PBEsol+DMFT at 600 K with a fixed double counting, paramagnetic gives Heusler Mn₂VAl in #225 (double counting: fixed, kelvin: 600) a paramagnet's gap by DMFT of 0.0 eV, a mass enhancement by DMFT of 2.0, an electronic heat capacity coefficient γ by DMFT, per formula unit of 24.4 mJ/(mol K²), a paramagnet's largest lasting local moment along one axis by DMFT of 0.9 μB and a largest instantaneous local moment along one axis by DMFT of 2.12 μB.
r²SCAN+rVV10 predicts that KGeCl₃ in #19 has an energy of formation of -1.54 eV per atom.
r²SCAN predicts that KHg₂ in #190 has a volume of 31.3 Å³ per atom. When KHg2 (Imma) is measured, the volume is 30.55 Å³/atom (diffraction).
r²SCAN+U predicts that Na₂CoF₄ in #55 (remark: the magnetic order is undecided) has a net moment of 0.00 μB per atom.
r²SCAN predicts that MnAs₂ in #58 has a volume of 18.5 Å³ per atom.
r²SCAN+U gives FeBrF2 in C2221 a volume of 16.0 Å³ per atom.
HSE predicts that AlBO3 in C2/m has a calculated least direct gap of 8.16 eV.
r²SCAN+rVV10 gives Sr₃Bi₂ in #167 a calculated band gap of 0.94 eV.
r²SCAN gives Mn2Co4GaSb in P4/mmm a density of 9.05 g/cm³, an energy above competing phases of -11 meV/atom, a cohesive energy of 4.05 eV/atom and a states at Fermi level of 0.34 per eV per atom.
GGA-PBE gives LiMn2Ge in F-43m a net moment of 0.25 μB per atom.
r²SCAN+U predicts that LiFe₃O₅ in #4 has an energy of formation of -1.68 eV per atom.
r²SCAN predicts that NaMnGe in #194 has a density of 4.54 g/cm³, a cohesive energy of 2.80 eV/atom and a states at Fermi level of 0.184 per eV per atom.
r²SCAN+rVV10 gives KTaBr₆ in #216 a volume of 34.6 Å³ per atom.
PBEsol+U+V predicts that CuFeO(AsO4) in C2/c (element: Fe) has a mean U by linear response of 6.27 eV, a mean V to the ligands by linear response of 1.15 eV and a d share of the valence-band top by PBEsol+U+V of 11 %.
r²SCAN predicts that Y₃PdAl₃Si₂ in #189 has a calculated band gap of 0.00 eV.
r²SCAN predicts that Mn₂FeSi in #129 has an energy of formation of -0.25 eV per atom.
GGA-PBE predicts that TmYbPt₆B₂ in #99 has a density of 16.01 g/cm³, an energy above competing phases of -1 meV/atom and a states at Fermi level of 0.68 per eV per atom.
GGA-PBE gives ordered Hf₀.₅Ti₀.₅NbRu₂ in #123 a shear modulus of 62.1 GPa and a Young's modulus of 170 GPa.
GGA-PBE predicts that ThAs₂O₇ in #15 has an energy of formation of -2.02 eV per atom.
r²SCAN+rVV10 predicts that Cs₂AgBi in #63 has a calculated band gap of 1.23 eV.
HSE gives Rb₂AuBi in #63 a volume of 40.4 Å³ per atom.
GGA-PBE predicts that Ba2PaHfO6 in Fm-3m has a net moment of 0.10 μB per atom.
r²SCAN+U predicts that CoGeO₂(OH)₂ in #43 has a volume of 7.9 Å³ per atom.
r²SCAN+rVV10 predicts that SrCl2 in P63mc has an energy of formation of -2.85 eV per atom. In the lab, SrCl2 (cubic, Fm-3m) shows a formation enthalpy of -828.9 kJ/mol (298 K).
DD-r²SCANH with spin-orbit coupling gives CsNbN2 in Fd-3m a calculated band gap of 2.89 eV.
HSE gives AgF₂ in #140 a calculated least direct gap of 1.08 eV. In the lab, AgF2 (alpha-AgF2, Pbca) shows a band gap of 2.2 eV (ceramic, spectroscopic ellipsometry).
r²SCAN predicts that La₂FeN₃ in #71 has a largest atomic moment of 2.33 μB, a magnetisation of 0.00 T and a lead of parallel spins over the best other order of -150 meV per magnetic atom.
r²SCAN gives Lu₃Ir₇B₂ in #139 a volume of 15.9 Å³ per atom.
r²SCAN predicts that Li₃Sc₂Zr₂S₈ in #164 has an energy of formation of -1.91 eV per atom.
r²SCAN predicts that BaCd2V2O8 in P-3 has a volume of 18.6 Å³ per atom.
GGA-PBE predicts that Na₂FeO₄ in #63 has a volume of 14.2 Å³ per atom.
r²SCAN predicts that TaWOs in #107 has a calculated band gap of 0.00 eV.